Ag2Ga2S3Te (C2) / HSE06 / calculated smallest direct gap: 1.899 eV
AlBP2 (Pmn21), +1.6% uniaxial strain along [001] / GW (G0W0@r2SCAN) / calculated smallest direct gap: 1.616 eV
CdInPS (R3m), uniaxially strained by +1.2% along [0001] / PBEsol0 / calculated smallest direct gap: 2.004 eV
SSe3Sn5Te (R3m), +1.5% strain along the [0001] axis, no transverse cell relaxation / HISS (remark: doubtful: a control may not isolate what it is meant to, or may not be quite as described) / calculated smallest direct gap: 0.504 eV / energy relative to the unstrained cell: 0.660 meV/atom / uniaxial stress, positive in tension: 0.432 GPa
BiGa2O8P (Cmmm) / revPBE0 / calculated smallest direct gap: 2.020 eV
As2O5Zr (Cmc21) / HSE06 / calculated smallest direct gap: 3.871 eV
cadmium zinc selenide CdZnSe2 (Pmc21) / BLYP / calculated smallest direct gap: 0.762 eV; vs lab value: CdZnSe2 (alloy, F-43m): band gap = 2.1 eV (experimental value quoted from Adachi's 2009 compilation)
Cl4NaOSb (C2/m) / LDA+U / calculated smallest direct gap: 1.116 eV
As2CaGa2O7 (R32) / evGW0@r2SCAN / calculated smallest direct gap: 6.697 eV
CdAl2SeTe3 (P1) / HSE06 / calculated smallest direct gap: 2.502 eV
Au4Br3ISe4 (P1) / HSE06 / calculated smallest direct gap: 1.286 eV
rock-salt aluminum nitride, uniaxially strained by +1.6% along [111] / WC / calculated smallest direct gap: 5.487 eV; vs lab value: AlN (F-43m): smallest direct gap = 5.93 eV (film, spectroscopic ellipsometry)